Experiment gives unstrained Cu (Fm-3m) a band gap of 0 eV (a metal, no gap). Within hybrid DFT (HSE06), fcc Cu (+3% uniaxial strain parallel to [001]) is found to have a calculated band gap of 0.00 eV. In experiments on AgInSe2 (I-42d), the volume is 27.00 Å³/atom (diffraction). chalcopyrite AgInSe2 was studied in DFT (PBEsol), where its cell volume per atom equals 27.3 A^3/atom.